crystal  space group  method  cell volume per atom [Å3/atom]  measured
rubidium cerium mercury iodide (RbCeHg2I8)  No. 2  r²SCAN+U  49.2  -
CuMgPtO4  Imma  DFT-r2SCAN  11.2  -
calcium zirconium nitride (CaZr4N5)  No. 71  DFT-r2SCAN  12.4  -
K3LuSi3O9  Pmn21  DFT-r2SCAN  15.9  volume 16.55 Å³/atom (diffraction)